## NaBa₂Fe₃O₇ (space group P-42₁m, No. 113)
r2SCAN+U results
magnetisation with non-collinear order allowed: 0.00 T
net magnetic moment per magnetic atom with unconstrained spin directions: 0.00 μB

## Sr3Al2S6 (space group Pbam)
r²SCAN results
density: 3.10 g/cm3
cohesive energy per atom: 4.69 eV/atom

## KMn4Fe2O11(OH) (space group C2/m)
r2SCAN+U results
mean atomic volume: 11 Å^3/atom

## YMnScGaO₆ (space group P31m, No. 157)
r²SCAN results
mean atomic volume: 12 Å^3/atom

## V2SiSe5 (space group C2/m)
r2SCAN+rVV10 results
density: 4.97 g/cm3
formation energy with respect to competing phases: 61 meV per atom
cohesive energy per atom: 4.28 eV/atom
Fermi-level density of states: 0.13 per eV per atom

## ZrO₂ (space group Pbcn, No. 60), no spin
r²SCAN results
calculated E_gap: 4.8 eV
observed: ZrO2 (P21/c): band gap = 5.5 eV

## GeS₂ (space group Ibam, No. 72)
r²SCAN results
net magnetic moment μ: 0.0 μB per atom

## AlTaWO₇ (space group P2₁/c, No. 14)
r2SCAN+rVV10 results
mean atomic volume: 11 Å^3/atom

## Fe2BP (space group P21)
r²SCAN results
E_form: 0.0 eV/atom

## SrNb (space group P2₁/c, No. 14)
r²SCAN results
E_form: 0.1 eV/atom

## BiCu₃O₄ (space group P2₁/m, No. 11)
r2SCAN+rVV10 results
mean atomic volume: 12 Å^3/atom

## CrSb2 (space group Pnnm)
r2SCAN+rVV10 results
largest atomic magnetic moment: 3.04 μB
magnetization: 0.00 T
magnitude of the spin polarization at the Fermi level: 0.00 %
energy by which FM order is favored over the best competing order: -82.4 meV per magnetic atom
observed: ordered moment = 1.9 μB (orthorhombic marcasite, for Cr, neutron diffraction); CrSb2 (I4/mcm): saturation moment per atom = 0.4 μB (saturation moment)

## WSi₃ (space group I4/mmm, No. 139)
r²SCAN results
mean atomic volume: 14 Å^3/atom

## BaGa₂MoS₆ (space group P1, No. 1)
r²SCAN results
calculated smallest direct gap: 0.70 eV

## VCoAu (space group P4/nmm, No. 129)
GGA-PBEsol results
mean atomic volume: 13 Å^3/atom

## Ti₆Fe₇Zn₅ (space group R-3m, No. 166)
r²SCAN results
largest atomic magnetic moment: 2.66 μB
magnetization: 0.41 T
magnitude of the spin polarization at the Fermi level: 0.00 %